First-principles data

1. IrCoGeSi (#4), (100) facet, 9.4 Å thick film: PBE mean distance to the nearest neighbour 2.388 Å, distance between the film's outermost nuclei 7.942 Å, shortest distance between two atoms 2.349 Å
2. Ge3N4, (0001) film, thickness ≈ 8 Å, Sb substituted for the outermost N: PBEsol calculated band gap 0.7 eV
3. InAl3O6 (#8): PBEsol calculated widest gap near the Fermi level 3.242 eV, calculated gap between filled and empty levels 3.242 eV
4. EuInCdSb2 (#156): PBEsol density of states within about 0.4 eV of the Fermi level 1.113 states/eV per atom, spin polarisation near the Fermi level 75.68 %, largest spin moment on one atom 6.591 μB
5. HfZrO4 (#11), neutral Hf vacancy (VHf), pure-element reservoirs, 24-atom supercell: PBEsol defect formation energy 16.6 eV
6. CoAg (#194): PBEsol energy of formation 0.5 eV/atom
7. TaNbW2As8 (#8): SCAN density of states within about 0.4 eV of the Fermi level 0.320 states/eV per atom
8. ZrSnS4 (#10), sheet, number of layers: 2: rev-vdW-DF2 ionization energy 6.7 eV
9. SnGe2SeTe2 (#156), (11-20) facet, 8.4 Å thick film: HSE06@PBE electron affinity 3.9 eV
10. Li2ZrN2 (#164): PBE calculated band gap 1.8 eV
11. Nb2WMoS8 (Pmm2), Ta substituting for Nb (site 1 of 2), 1 in 8: PBE+D3(BJ) density of states within about 0.4 eV of the Fermi level 0.435 states/eV per atom
12. 2H-MoS2, W substitutional on Mo (WMo), biaxial ε∥ = +1.5% on (0001), doping level 1/8: r2SCAN calculated widest gap near the Fermi level 0.831 eV, calculated gap between filled and empty levels 0.831 eV
13. GeSiO4 (P21212), (010) surface, 4.7 Å film: MS2 ionization energy 8.0 eV
14. alpha-GeS, Sb substitutional on S (SbS), 1 in every 16 substituted: PBEsol lattice constant a 10.23 Å, lattice constant b 3.677 Å, lattice constant c 4.244 Å, mean distance from the doped site to its 3 nearest neighbours 2.723 Å, change in volume per atom 1.779 %
15. LaPd2Ge2 (#139), (100) facet, 8.8 Å thick film: r2SCAN calculated band gap 0.0 eV; vs observed: bulk LaPd2Ge2 (I4/mmm): band gap = 0 eV (a metal, no gap)
16. NiCuAl (#156): RPBE density of states within about 0.4 eV of the Fermi level 0.576 states/eV per atom
17. In2NAs (#156), Cd substitutional on In (CdIn) (4-fold site), 25% Cd-doped: PBE density of states within about 0.4 eV of the Fermi level 0.242 states/eV per atom
18. NbVO5 (#1), neutral O vacancy (Vac_{O}) (next to 1 Nb and 2 V), pure-element reservoirs, 28-atom supercell: AM05 (remark: doubtful: it includes the strain energy of another functional's geometry) defect formation energy 2.4 eV
19. InP, (110) facet, 16.7 Å thick film: HSE06@PBE electron affinity 3.9 eV; vs observed: electron affinity = 4.4 eV ((110) face, derived from the photoelectric threshold)
20. Ti2CO (#166), (10-10) facet, 4.3 Å thick film: PBEsol density of states within about 0.2 eV of the Fermi level 0.709 states/eV per atom
21. Ga4AlSb5 (R3m), (11-20) surface, 6.5 Å film: PBEsol mean distance to the nearest neighbour 2.647 Å, distance between the film's outermost nuclei 4.883 Å, shortest distance between two atoms 2.632 Å
22. Si3GeS4Se4 (#1): LDA energy of formation -0.5 eV/atom
23. Nb2Mo2S3Se2Te3 (#6): HSE06 calculated band gap 0.0 eV
24. C (Fmmm), neutral C vacancy, 24-atom cell, from the pure elements: SCC-DFTB+LJ (tight binding) (remark: doubtful: it includes the strain energy of another functional's geometry) defect formation energy 8.2 eV; vs observed: C (graphite, P63/mmc): vacancy formation energy = 7 eV (for C)
25. NbMoSe4 (#59), sheet, number of layers: 2: r2SCAN density of states within about 0.2 eV of the Fermi level 0.565 states/eV per atom
26. Al4P3Sb (#8): PBE volume 23 Å³/atom
27. RhPt (#123), neutral Pt on the Rh site (PtRh), 32-site supercell: PBE mean outward shift of the defect site's first shell of neighbours 0.017 Å, largest shift of a host atom 0.021 Å
28. Nb2AsP (Imm2), (010) surface, 6.9 Å film: optB88-vdW (remark: doubtful: it includes the strain energy of another functional's geometry) surface energy 2.5 J/m2
29. TaNbN2 (Cmc21), (110) surface, 4.1 Å film: r2SCAN+SOC (remark: doubtful: it includes the strain energy of another functional's geometry) surface energy 2.9 J/m2
30. beta-Si3N4 (#176), (0001) facet, 7.3 Å thick film: HSE06@PBE calculated band gap 3.3 eV; vs observed: bulk Si3N4 (amorphous): band gap = 5.0 eV (approximate value)
31. TiTa2NbO8 (#12): PBEsol+U density of states within about 0.4 eV of the Fermi level 0.439 states/eV per atom
32. ZrSi2 (Fddd), (110) surface, 4.4 Å film: PBE surface energy 1.7 J/m2